Task: estimate the EAM (force field) result for a (110) slab of ZrTiPd intermetallic (P4/mmm, No. 123) (9.0 Å thick).
Answer: surface energy σ 1.44 J m⁻²

Task: estimate the HSE12s result for Sr_Ca in CaAl2O4 (calcium monoaluminate) (P21/m, No. 11) (1 in every 4 substituted).
Answer: calculated largest energy gap near the Fermi level 7.132 eV and calculated energy gap between occupied and unoccupied states 7.132 eV

Q: What does HSE06 give for N_i^× in Ba3CaIr2O9 (barium calcium iridium oxide) (P-3m1, No. 164) (30-atom host supercell) (remark: doubtful: the run may have ended in a false, metastable or unconverged electronic or spin state)?
A: The N(E) within ~0.4 eV of EF is 0.062 states/eV per atom.

Q: What does PBEsol give for Se_Te (next to 3 Ag and 3 Sb) in Ag4GeSb3Te8 (R-3m, No. 166) (12.5% Se-doped)?
A: The N(E) within ~0.4 eV of EF is 0.302 states/eV per atom.

Task: estimate the HSE06 result for TiNb4C4 (titanium niobium carbide) (I4/m, No. 87) (remark: doubtful: it includes the strain energy of another functional's geometry).
Answer: formation energy from the elements -0.80 eV per atom

Task: estimate the LDA result for a two-dimensional (2D) nanosheet of Sn3S4Se2 (C2/m, No. 12) (thickness of 2 layers).
Answer: ionization potential 6.31 eV

Q: What does HISS give for Cu substituting for Zn in Cd4ZnO5 (R3m) (1 in 4)?
A: The calculated largest energy gap near the Fermi level is 1.901 eV, the calculated energy gap between occupied and unoccupied states is 1.901 eV, the total spin moment ms of the cell is 1 Bohr magnetons and the maximum atom-resolved spin moment is 0.785 Bohr magnetons.
Experiment gives Cd0.8Zn0.2O (alloy, Fm-3m) an optical gap of 2.52 eV (film, Optical gap).

Task: estimate the r²SCAN+rVV10 result for the (110) surface of Nb8Ni (I4/mmm) (20.3 Å film).
Answer: surface energy σ 2.75 J m⁻²

Q: What does r²SCAN+rVV10 give for Co3NiSiGe (Pmn21, No. 31)?
A: The N(E) within ~0.4 eV of EF is 0.512 states/eV per atom, the DOS spin polarization near EF is -26.02 % and the maximum atom-resolved spin moment is 1.149 Bohr magnetons.

Q: What does PBEsol give for Cd substituting for In (site 1 of 3) in In3GaAl3N7 (Cm) (1 in 6)?
A: The calculated largest energy gap near the Fermi level is 0.840 eV and the calculated energy gap between occupied and unoccupied states is 0.000 eV.

Q: What does MACE-MPA-0 (machine-learned potential) give for LaY5Al4 intermetallic (P4/mmm, No. 123)?
A: The average volume per atom is 26.1 A^3/atom.

Task: estimate the MACE-MPA-0 (machine-learned potential) result for WNi3 intermetallic (P63/mmc, No. 194).
Answer: lowest q = 0 optical phonon frequency ν_opt (minus sign if imaginary) 79.79 1/cm